Q: What does r2SCAN give for RhAl (P4_2/mmc, #131)?
A: The D_calc is 7.695 g cm⁻³, the ⟨dNN⟩ is 2.602 angstrom, the cell parameter a is 5.515 angstrom, the c lattice constant is 3.686 angstrom and the mean distance between the rhodium site and the 12 closest atoms is 2.690 angstrom.
Measurements on RhAl (Pm-3m) find a density of 8.1 g/cm³ (X-ray).

Q: What does r2SCAN give for Zn3InAl (P63mc) (remark: doubtful)?
A: The c lattice constant is 22.51 angstrom.

Task: estimate the r2SCAN result for MgAgAs-type ScAuSn (-3% [001] uniaxial strain).
Answer: volume per atom 22 Å³ per atom
In experiments on unstrained ScAuSn (F-43m), the volume is 22.04 Å³/atom (diffraction).

Q: What does SevenNet-l3i5 (machine-learned potential) give for LaGe (P21/m)?
A: The highest Gamma-point phonon wavenumber of the calculated cell is 148.1 cm-1.

Task: estimate the PBEsol result for Ge3C (P3m1, #156) ((10-10) biaxial strain, ε = -1.6%).
Answer: electronic DOS in a window of about ±0.2 eV centered on the Fermi energy 0.212 states/eV per atom, mean magnitude of the group velocity on the Fermi surface 4.438 10⁵ m/s, orientationally averaged unscreened plasma frequency 3.293 eV, bulk resistivity × MFP, directional mean 27.77 10⁻¹⁶ Ω m², strain energy per atom 5.462 meV atom⁻¹ and average in-plane stress (σxx + σyy)/2 (tensile > 0) -3.280 GPa

Q: What does r2SCAN give for D022 TaAl3 ((001) biaxial strain, ε = -1%)?
A: The strain along the (001) plane normal is 0.390 %.

Task: estimate the HSE06 result for Hf2GaN (Cm).
Answer: volume per atom 16 Å³ per atom

Task: estimate the r2SCAN+D3(BJ) result for ScSb3Se6 (R3m, #160).
Answer: lowest Γ-point phonon frequency excluding acoustic modes (imaginary reported as negative) 18.23 cm-1